Crystal & Symmetry & Functional & Bulk modulus [GPa] & lab value \\
\hline
SrMg9Ga3 & C2/m & r2SCAN meta-GGA & 43 & - \\
Ca$_{2}$Pt$_{3}$O$_{8}$ & C2/m & r2SCAN meta-GGA & 131 & - \\
skutterudite CoAs3 & Im-3 & r2SCAN meta-GGA & 124 & bulk modulus 101 GPa (skutterudite) \\
TmCoSi & Pnma & r2SCAN meta-GGA & 114 & - \\
Y$_{4}$SiC$_{2}$ & Cmcm & r2SCAN+rVV10 & 95 & - \\
Ni4Zn3Si & P4/mmm & r2SCAN meta-GGA & 174 & - \\
LaMn$_{4}$Si$_{2}$ & Cmmm & DFT (PBEsol) & 161 & - \\
Ce$_{4}$Ni$_{3}$Ga$_{16}$ & P4/mmm & r2SCAN meta-GGA & 86 & - \\
RbSr$_{2}$Nb$_{3}$O$_{10}$ & P4/mbm & r2SCAN meta-GGA & 95 & - \\
Th3MgBi5 & P63/mcm & r2SCAN+rVV10 & 73 & - \\
Li$_{5}$Ni$_{3}$Sn$_{2}$O$_{10}$ & P1 & r2SCAN+U & 125 & - \\
HfTi5N5 & Cm & r2SCAN meta-GGA & 241 & - \\
La$_{3}$MgN & Pm-3m & r2SCAN+rVV10 & 60 & - \\
SrNiIn$_{4}$ & Cmcm & r2SCAN+rVV10 & 60 & - \\
AgGe2Te3 & Immm & r2SCAN+rVV10 & 61 & - \\
Hf$_{4}$InN$_{2}$ & Cmcm & r2SCAN meta-GGA & 179 & - \\
ordered Ba$_{0.5}$Ca$_{0.5}$S & P4/mmm & r2SCAN meta-GGA & 51 & - \\
Sc5Sb4Se & Immm & r2SCAN+rVV10 & 75 & - \\
Y$_{2}$Al$_{3}$Si & R-3m & r2SCAN meta-GGA & 90 & - \\
Cs2HfO3 & Cmc21 & r2SCAN meta-GGA & 34 & - \\
RbCo3O6 & C2/m & r2SCAN meta-GGA & 75 & - \\
GdTiSbO$_{6}$ & Pna2$_{1}$ & r2SCAN meta-GGA & 183 & - \\
KOs2O6 & I4122 & r2SCAN+rVV10 & 127 & KOs2O6 (Fd-3m): bulk modulus 154 GPa (295 K, synchrotron powder XRD in a diamond anvil cell to 32.5 GPa) \\
Li3DyPd8Sn4 & P4/mmm & r2SCAN meta-GGA & 118 & - \\